compound & symmetry & system & theory & remark & result & experiment \\
\hline
K$_3$Cr$_2$P$_3$S$_{12}$ & P2$_1$/c, no. 14 & - & RPBE & it relaxed far from the starting structure; in its own antiferromagnetic order & magnetization M 0.00 μ_B/atom & - \\
Y$_5$Sn$_3$ & P6$_3$/mcm, no. 193 & - & revPBE+D3 & - & volume per atom 27.4 Å3/atom & volume = 28.03 Å³/atom (diffraction) \\
downeyite (selenious anhydride) & - & - & r²SCAN & - & unit-cell parameter a 8.441 Å; lattice parameter c 5.092 Å & a = 8.362, c = 5.061 Å (286 K, diffraction) \\
alpha-nickel sulphide & - & - & RPBE & - & ΔE$_f$ -0.18 eV per atom & formation enthalpy = -92.8 kJ/mol (NiAs type, 298 K) \\
3R-copper(I) chromite & - & - & r2SCAN+U & the highest polar mode's & frequency of the q = 0 transverse optical mode 690 1/cm & - \\
SnGeS$_3$ & P2$_1$/c, no. 14 & - & LDA & - & ΔE$_f$ -0.41 eV per atom & - \\
SrB$_4$O$_7$ (strontium tetraborate) & Pmn2$_1$, no. 31 & - & vdW-DF2 & - & unit-cell parameter a 10.901 Å; cell parameter along the b axis 4.511 Å; lattice parameter c 4.327 Å & a = 10.711, b = 4.427, c = 4.235 Å (diffraction, on the paper's own axes) \\
double perovskite caesium sodium bismuth chloride & - & - & B3LYP & - & unit-cell parameter a 11.131 Å & a = 10.839 Å (cubic double perovskite, single crystal, 300 K, X-ray diffraction) \\
ZnTe (zinc telluride) & - & - & revPBE+D3 & - & ΔE$_f$ -0.32 eV per atom & formation enthalpy = -120 kJ/mol (zincblende (B3), 298 K) \\
Pb4FeSb6S14 & P21/c & - & revPBE+D3 & D3 may have made this false & m$_{spin}$(Fe) 3.01 Bohr magnetons & - \\
Mn3Al2Si3O12 & Ia-3d & - & AM05 & - & bulk modulus K 164 GPa & bulk modulus = 177.6 GPa (isothermal) \\
orthorhombic palladium diselenide & - & with r2SCAN cell and atomic positions & QSGW & - & calculated energy gap 1.13 eV & band gap = 0.4 eV (powder, resistivity) \\
Ti$_3$GeC$_2$ MAX phase & - & - & r2SCAN+rVV10 & the same as without the splitting, since it is a metal in r²SCAN+rVV10 & highest Γ-point phonon frequency including LO-TO splitting 681 1/cm & - \\
RbInS2 & C2/c & - & revPBE+D3 & - & volume per atom 29.8 Å3/atom & volume = 29.33 Å³/atom (diffraction) \\
orthorhombic germanium(II) selenide & - & - & HSE06+D3 & D3 may have made this false & ΔE$_f$ -0.27 eV per atom & formation enthalpy = -50.3 kJ/mol (298.15 K, fluorine combustion calorimetry) \\
Zn$_2$MoO$_4$(SeO$_3$) & P2$_1$, no. 4 & with r2SCAN cell and atomic positions & r2SCAN0 & - & calculated energy gap 6.33 eV & - \\
BiVO$_2$(SeO$_3$)$_2$ & P2$_1$/c, no. 14 & - & vdW-DF-cx & - & unit-cell parameter a 6.777 Å; cell parameter along the b axis 7.143 Å; lattice parameter c 27.048 Å; angle β between lattice vectors a and c 90.42 deg & - \\
MnP-type PdGe & Pnma & - & r²SCAN & - & E$_{coh}$ 4.40 eV per atom & - \\
VMoO5 & P4/n & - & AM05 & - & volume per atom 14.8 Å3/atom & volume = 13.30 Å³/atom (diffraction) \\
Tl2Te & C2/c & - & r²SCAN & - & unit-cell parameter a 16.057 Å; cell parameter along the b axis 9.124 Å; angle β between lattice vectors a and c 99.71 deg & - \\
hydrophilite (calcium dichloride) & - & - & SCAN & - & volume per atom 27.8 Å3/atom & volume = 28.09 Å³/atom (diffraction) \\
wulfenite (PbMoO4) & I41/a & - & r2SCAN+rVV10 & - & total (electronic + ionic) dielectric constant 24.1 & static permittivity = 40.6 (along c, 297.5 K, dielectric measurement at 1.59 kHz) \\
La$_4$FeSb$_2$Se$_{10}$ & Pbcm, no. 57 & - & r2SCANh & - & calculated energy gap 1.48 eV & - \\
famatinite-type Cu$_3$SbSe$_4$ & - & - & BLYP & - & unit-cell parameter a 5.861 Å; lattice parameter c 11.684 Å & a = 5.649, c = 11.247 Å (polycrystal, 98.1% dense, X-ray diffraction) \\
vacancy-ordered double perovskite rubidium hexabromotellurate(IV) & - & geometry optimized at the r²SCAN+rVV10 level & HSE06 with spin-orbit coupling & - & calculated energy gap 2.33 eV & optical gap = 2.0 eV (300 K, diffuse reflectance) \\
bromargyrite (silver monobromide) & - & - & PBE & - & unit-cell parameter a 5.840 Å & a = 5.77 Å (fcc) \\
Ag$_7$PbP$_3$S$_{12}$ & P2$_1$/c, no. 14 & - & PBE & it relaxed far from the starting structure & unit-cell parameter a 10.998 Å; cell parameter along the b axis 10.141 Å; lattice parameter c 21.764 Å; angle β between lattice vectors a and c 119.51 deg & - \\
TlAgSe$_2$ & P$\bar{3}$1m, no. 162 & - & r2SCAN+rVV10 & - & magnetization M 0.00 μ_B/atom & - \\
cubic strontium difluoride & - & with r2SCAN cell and atomic positions & QSGW with the vertex & - & calculated energy gap 12.28 eV & - \\
monoclinic perovskite bismuth manganese trioxide & C2/c, no. 15 & - & BEEF-vdW & - & unit-cell parameter a 9.726 Å; cell parameter along the b axis 5.632 Å; lattice parameter c 9.808 Å; angle β between lattice vectors a and c 108.54 deg & a = 9.552, b = 5.627, c = 9.878 Å (single crystal, 300 K, single-crystal X-ray diffraction, on the paper's own axes) \\
Ru$_2$VSi & Fm$\bar{3}$m, no. 225 & - & PET-OMATPES (a learned potential that was trained on r2SCAN), at its own relaxed structure and not DFT's & - & ΔE$_f$ -0.63 eV per atom & - \\
K$_4$Si$_{23}$ & Pm$\bar{3}$n, no. 223 & - & vdW-DF2 & - & longitudinal sound velocity 7.06 km s⁻¹; speed of sound (shear) 4.39 km s⁻¹; T$_{Debye}$ 517 K & Debye temperature = 577 K (type-I clathrate) \\